First-principles data

Task: estimate the MACE-MPA-0 (machine-learned potential) result for YNbO4 (space group Cmmm).
Answer: ΔE_f -3.14 eV atom⁻¹

Task: estimate the DFT (PBE) result for Sn2OF5 (space group C2/m) (remark: doubtful: it includes the strain energy of another functional's geometry).
Answer: ΔE_f -2.27 eV atom⁻¹

Task: estimate the r2SCAN meta-GGA result for double perovskite TaInSr2O6.
Answer: ΔE_f -3.01 eV atom⁻¹

Task: estimate the PBE+U result for sodium cadmium iron fluoride (Na2CdFeF7) (space group Imma).
Answer: ΔE_f -2.73 eV atom⁻¹

Q: What does MACE-MPA-0 (machine-learned potential) give for Sc2Al3B3N8 (space group Pm)?
A: The ΔE_f is -1.10 eV atom⁻¹.

Task: estimate the DFT (PBE) result for intermetallic K4Pd3AuPb4 (space group C222) (remark: doubtful: it includes the strain energy of another functional's geometry).
Answer: ΔE_f -0.20 eV atom⁻¹

Task: estimate the PBE+D3(BJ) result for defect chalcopyrite Ga2HgS4 (space group I-4).
Answer: ΔE_f -0.66 eV atom⁻¹

Task: estimate the DFT (PBE) result for TiGe2N4 (space group R3m).
Answer: ΔE_f -0.30 eV atom⁻¹

Task: estimate the PBE+D3(BJ) result for W3TaS7Te (space group Cm).
Answer: ΔE_f -0.88 eV atom⁻¹

Task: estimate the DFT (PBE) result for intermetallic Sr2Cd4TlIn (space group R-3m) (remark: doubtful: it includes the strain energy of another functional's geometry).
Answer: ΔE_f -0.23 eV atom⁻¹

Task: estimate the DFT (PBEsol) result for AuI (space group P63mc).
Answer: ΔE_f -0.03 eV atom⁻¹
As measured, AuI (P42/ncm) has a formation enthalpy of 0 eV/atom (298 K).

Task: estimate the DFT (PBEsol) result for titanium palladium nickel germanide (TiPdNi2Ge4) (space group Pm).
Answer: ΔE_f -0.33 eV atom⁻¹

Q: What does DFT (PBE) give for intermetallic Co2Pd (space group Cmcm) (spins ferromagnetic)?
A: The ΔE_f is 0.07 eV atom⁻¹.

Task: estimate the DFT (PBEsol) result for spinel Cr2CuSe4 (remark: doubtful: it includes the strain energy of another functional's geometry).
Answer: ΔE_f -0.44 eV atom⁻¹

Q: What does DFT (PBE) give for lead tin sulfide (PbSnS2) (space group R-3m)?
A: The ΔE_f is -0.53 eV atom⁻¹.

Q: What does r2SCAN meta-GGA give for NbHfGe2O8 (space group I-4m2) (remark: doubtful: it includes the strain energy of another functional's geometry)?
A: The ΔE_f is -2.48 eV atom⁻¹.

Task: estimate the r2SCAN meta-GGA result for Ag3Bi (space group Pmm2).
Answer: ΔE_f 0.13 eV atom⁻¹

Q: What does PBE+D3(BJ) give for tungsten titanium rhenium sulfide (WTi2ReS8) (space group P-6m2)?
A: The ΔE_f is -0.99 eV atom⁻¹.

Task: estimate the MACE-MPA-0 (machine-learned potential) result for TiSi2C3 (space group P3m1).
Answer: ΔE_f 0.40 eV atom⁻¹

Q: What does DFT (PBEsol) give for tantalum tungsten molybdenum carbide (TaW2Mo3C6) (space group P3m1)?
A: The ΔE_f is -0.26 eV atom⁻¹.

Task: estimate the SevenNet-l3i5 (machine-learned potential) result for Zr10AlSi6Sn (space group P-31m).
Answer: ΔE_f -0.68 eV atom⁻¹

Task: estimate the DFT (PBEsol) result for Y3InN4 (space group Pm-3m).
Answer: ΔE_f -1.35 eV atom⁻¹

Q: What does PET-OMAD-S (machine-learned potential) give for intermetallic KMgBi (space group P4/nmm)?
A: The ΔE_f is -0.50 eV atom⁻¹.

Q: What does DFT (PBEsol) give for magnesium mercury zinc sulfide (Mg2HgZnS4) (space group P4mm)?
A: The ΔE_f is -0.86 eV atom⁻¹.

Q: What does MACE-MPA-0 (machine-learned potential) give for lanthanum tantalum oxide (LaTaO4) (space group Cmmm)?
A: The ΔE_f is -3.21 eV atom⁻¹.

Task: estimate the DFT (PBE) result for LiBGeO4 (space group I-4).
Answer: ΔE_f -2.11 eV atom⁻¹

Q: What does PET-OMat-S (machine-learned potential) give for cesium silver telluride (Cs5AgTe3) (space group P-62m)?
A: The ΔE_f is -0.85 eV atom⁻¹.

Task: estimate the r2SCAN meta-GGA result for CaGa2 (space group I41/amd) (remark: doubtful: it includes the strain energy of another functional's geometry).
Answer: ΔE_f -0.54 eV atom⁻¹
In experiments on CaGa2 (P63/mmc), the formation enthalpy is -116 kJ/mol (give or take 0.05, at 298 K, by liquid-gallium solution calorimetry).

Task: estimate the PW91 result for SnBaPCl (space group R3m).
Answer: ΔE_f -1.30 eV atom⁻¹

Q: What does WC give for zirconium niobium nitride (ZrNbN2) (space group P3m1)?
A: The ΔE_f is -1.11 eV atom⁻¹.

Task: estimate the revPBE result for barium indium tantalum oxide (Ba2InTaO6) (space group P4/mmm) (remark: doubtful: it includes the strain energy of another functional's geometry).
Answer: ΔE_f -2.54 eV atom⁻¹

Q: What does DFT (PBEsol) give for gallium indium aluminum arsenide (Ga2InAlAs4) (space group P3m1)?
A: The ΔE_f is -0.28 eV atom⁻¹.